Q: What does revPBE give for Si<sub>2</sub>GeN<sub>4</sub> (0 1 0) [P2<sub>1</sub>/m] (film thickness 4.4 Å)?
A: The electron affinity is 4.86 eV.

Task: estimate the r2SCAN result for Cu2Ag4GaSn [Amm2].
Answer: density 9.470 g/cm³, mean distance to the nearest neighbour 2.764 Å, lattice constant a 4.529 Å, lattice constant b 5.693 Å, lattice constant c 10.16 Å and mean distance from Cu to its 12 nearest neighbours 2.840 Å

Task: estimate the LDA result for Hf<sub>3</sub>Zr<sub>2</sub>C<sub>5</sub> [R-3m].
Answer: density of states within about 0.4 eV of the Fermi level 0.157 states/eV per atom

Task: estimate the PBE result for GdPt<sub>3</sub> (1 1 1) [Pm-3m] (film thickness 9.4 Å) (remark: doubtful: it includes the strain energy of another functional's geometry).
Answer: surface energy 1.40 J/m2

Q: What does BLYP give for a neutral oxygen vacancy (site 2 of 2) in MnCr<sub>2</sub>O<sub>4</sub> [I4<sub>1</sub>md] (28 atoms/cell)?
A: The net spin moment of the cell is 0.000 μB and the largest spin moment on one atom is 4.425 μB.

Q: What does PBE+D3(BJ) give for an isolated sheet of Sb<sub>4</sub>SeTe<sub>5</sub> [Cm] (2 layers thick)?
A: The calculated band gap is 0.32 eV.

Q: What does PBEsol give for a neutral aluminum vacancy (next to 11 Al, 2 Cu, 1 Pt and 1 Ru) in Al8Cu2PtRu [#21] (36-site supercell)?
A: The density of states within about 0.4 eV of the Fermi level is 0.408 states/eV per atom.

Task: estimate the r2SCAN result for half-Heusler LiCdAs (1 1 0) (film thickness 8.9 Å).
Answer: calculated band gap 0.86 eV

Q: What does SevenNet-l3i5 (machine-learned potential) give for the (11-20) surface of SrCa3O4 [R-3m] (8.6 Å film)?
A: The surface energy is 1.36 J/m2.

Q: What does PBE give for the (110) surface of PbGe [F-43m] (4.6 Å film)?
A: The ionization potential is 4.32 eV.

Task: estimate the PBE result for Zn<sub>5</sub>S<sub>4</sub>Se (11-20) [R3m] (film thickness 3.9 Å).
Answer: mean distance to the nearest neighbour 2.282 Å, distance between the film's outermost nuclei 2.596 Å and shortest distance between two atoms 2.265 Å

Q: What does PET-OMat-S (machine-learned potential) give for GaAl<sub>2</sub>N<sub>2</sub>As [I-4m2] (remark: without LO-TO splitting)?
A: The highest zone-center phonon is 577 cm-1.

Task: estimate the LDA result for a sheet of Ga2TeSe [P63mc] (4 layers) (remark: doubtful: the gap is so narrow that the bands may be inverted).
Answer: electron effective mass 0.14 m_e

Task: estimate the r²SCAN+D3(BJ) result for a neutral tellurium-on-sulfur antisite defect (site 3 of 3) in Bi<sub>2</sub>Sb<sub>2</sub>S<sub>3</sub>Te<sub>3</sub> [Cm] (30 atoms/cell).
Answer: mean outward shift of the defect site's first shell of neighbours 0.114 Å and largest shift of a host atom 0.128 Å

Q: What does MS2 give for cubic GaP (1 1 0) (film thickness 15.6 Å)?
A: The ionization potential is 5.58 eV.
In the lab, it shows an ionisation energy of 6.01 eV ((110) face).

Task: estimate the PBE result for neutral carbon in an interstitial position in V [Im-3m] (32 atoms/cell).
Answer: density of states within about 0.4 eV of the Fermi level 1.406 states/eV per atom

Q: What does PBE+D3(BJ) give for a neutral sulfur vacancy (site 6 of 7) in WNb<sub>3</sub>S<sub>7</sub>Se [P3m1] (36 atoms/cell) (remark: doubtful)?
A: The density of states within about 0.4 eV of the Fermi level is 0.570 states/eV per atom.

Q: What does PBEsol give for orthorhombic PdSi (1 0 0) (film thickness 11.1 Å)?
A: The surface energy is 1.81 J/m2.

Q: What does PBE+D3(BJ) give for the (100) surface of CuSe2 [Pnnm] (12.4 Å film)?
A: The calculated band gap is 0.00 eV.
Experimentally, bulk CuSe2 (Pa-3) has a band gap of 0 eV (a metal, no gap).

Task: estimate the r²SCAN+D3(BJ) result for an isolated sheet of ZrPt<sub>2</sub>Se<sub>3</sub>Te<sub>3</sub> [Cm] (2 layers thick).
Answer: mean distance to the nearest neighbour 2.593 Å, height between the outermost atoms 9.537 Å and mean spacing of the layers 6.159 Å

Q: What does r2SCAN give for CuRu3 [Pm-3m]?
A: The magnetic moment is 0.74 μB/atom.

Q: What does LDA give for a (0001) film of Si3N4 (about 7 Å thick, with As for the outermost N)?
A: The electron affinity is 4.34 eV.

Q: What does PBE give for a neutral nitrogen vacancy in HfMoN<sub>2</sub> [P-6m2] (36 atoms/cell)?
A: The mean outward shift of the defect site's first shell of neighbours is -0.003 Å and the largest shift of a host atom is 0.150 Å.

Q: What does r2SCAN give for sulfur-site antimony (site 4 of 5) in Ba<sub>4</sub>Se<sub>3</sub>S<sub>5</sub> [P1] (1/15 substitution)?
A: The lattice constant a is 4.845 Å, the lattice constant b is 9.319 Å, the lattice constant c is 9.695 Å, the mean distance from the doped site to its nearest neighbour is 2.542 Å and the change in volume per atom is 1.354 %.